First-principles data

compound; space group; case; theory; remark; result; measured
MgNi3O4; Pm-3n; -; r2SCAN; -; heat of formation -1.51 eV atom⁻¹; -
CdSb2; P-3m1; -; PET-MAD-S 1.6 (machine-learned potential); -; elastic Debye temperature θD 181.4 K; -
CuSiO3; R3c; -; PBEsol; -; "density 5.501 g/cm^3; mean nearest-neighbour distance 1.815 Å; unit cell dimension a 4.832 Å; lattice constant c 12.51 Å; avg. NN distance at the Cu site (3 neighbors) 1.989 Å"; -
Nb6MoRu; Pmmm; -; LDA; -; density of electronic states g(E) within roughly 0.2 eV on either side of the Fermi level 0.688 states/eV per atom; -
BaSn2; Pnma; -; HSE06; doubtful; computed minimum direct band gap 0.612 eV; -
ScTi2VO6; R3; R3 configuration, 88% heteroatomic pairs; PET-OMat-S (machine-learned potential); -; elastic Debye temperature θD 603.5 K; -
SrCrO2; P4/mmm; -1% biaxial strain parallel to (100); HSE06; -; computed energy gap 2.02 eV; -
W5Ag3; C2/m; -; PBEsol; -; density of electronic states g(E) within roughly 0.2 eV on either side of the Fermi level 0.711 states/eV per atom; -
HfZr2VS8; C222; -; LDA; -; "density of electronic states g(E) within roughly 0.4 eV on either side of the Fermi level 0.398 states/eV per atom; near-EF spin polarization 57.99 %; largest local magnetic moment (spin contribution) 0.899 Bohr magnetons"; -
face-centered cubic Ru; -; -; GFN1-xTB (tight binding); -; volume 14.1 Å³/atom; Ru (P63/mmc): volume 13.57 Å³/atom (diffraction)
Ir3Co4Pt; P4mm; -; optPBE-vdW; -; net magnetic moment μ 0.80 Bohr magnetons per atom; -
BaSrCa2Bi2O; I4mm; -; r2SCAN; -; electron effective mass m* 0.19 m₀; -
Hg6S5Se; P31m; -; r2SCAN; -; volume 26.8 Å³/atom; -
V2ReS6; Cm; uniaxial [010] strain of +1.5%; r²SCAN+D3(BJ); -; "unit cell dimension a 5.408 Å; b lattice parameter 9.543 Å; lattice constant c 6.197 Å; density 5.221 g/cm^3; mean nearest-neighbour distance 2.336 Å; shortest V–neighbor distance in the first coordination shell 2.330 Å"; -
ZnSiO3 ilmenite; -; -1% biaxial strain parallel to (10-10); PBEsol; -; electron effective mass m* 0.34 m₀; -
Ta4IrCu3Al4; Amm2; under an applied pressure of 10 GPa; r2SCAN; -; density of electronic states g(E) within roughly 0.4 eV on either side of the Fermi level 0.506 states/eV per atom; -
Hf2RuGe2; P4/mbm; -; BEEF-vdW; -; volume 17.3 Å³/atom; -
Pt4GeSe5; R-3m; -; PET-OMat-S (machine-learned potential); -; heat of formation -0.05 eV atom⁻¹; -
Ti3S2Te4; P3m1; -; HSE06+D3(BJ); -; computed energy gap 0.00 eV; -
MnFePtNi5; Amm2; -; r2SCAN; -; "density of electronic states g(E) within roughly 0.2 eV on either side of the Fermi level 0.435 states/eV per atom; near-EF spin polarization -35.61 %; Voigt–Reuss–Hill shear modulus 99.41 GPa; Hill Young's modulus EH 256.1 GPa; largest local magnetic moment (spin contribution) 3.734 Bohr magnetons; Poisson's ratio from the Hill-averaged bulk and shear moduli 0.288"; -
MoGaF6; Fm-3m; -; PBEsol; -; electron effective mass m* 0.59 m₀; -
PdTeO3; P21/m; +2% biaxial strain parallel to (001); HSE12; -; "computed minimum direct band gap 3.174 eV; median optical transition energy E_med 7.810 eV"; -
Cs4Ag2AsP; Amm2; -; r2SCAN; doubtful; electron effective mass m* 0.40 m₀; -
Ta4Nb5; P-3m1; -; PET-MAD-S 1.6 (machine-learned potential); -; heat of formation -0.01 eV atom⁻¹; -
WGe2; Pnma; -; SCAN; -; "optical reflectivity at a wavelength of 589 nm 46.70 %; refractive index at a wavelength of 589 nm 5.023; extinction coefficient κ (λ = 589 nm) 1.192; refractive index at a wavelength of 193 nm 2.160; extinction coefficient κ (λ = 193 nm) 3.736"; -
Ca2NbN3; C2/c; -2% biaxial strain parallel to (010); PBEsol; -; volume 14.9 Å³/atom; -
Ti2SiGeO8; I-4m2; -; SevenNet-l3i5+D3(BJ) (machine-learned potential); -; bulk modulus B0 247 GPa; -
ScInGaAlS6; R3; -; HSE06; -; computed energy gap 2.46 eV; -
MnIn2Al6; P-62c; -; LDA; -; "density of electronic states g(E) within roughly 0.4 eV on either side of the Fermi level 0.506 states/eV per atom; near-EF spin polarization -6.87 %; largest local magnetic moment (spin contribution) 2.589 Bohr magnetons"; -
Co4Ru3Al; Cm; in the unit cell of Co4Cu3Al; PBEsol; -; "mean nearest-neighbour distance 2.422 Å; avg. NN distance at the Ru site (12 neighbors) 2.539 Å"; -
Sc3WN4; P2/c; -; PET-OMat-S (machine-learned potential); without LO-TO splitting; top zone-centre optical mode 605 1/cm; -
Ba2Zn7Cd; P-4m2; uniaxial [110] strain of +1%; PBEsol; -; computed energy gap 0.00 eV; -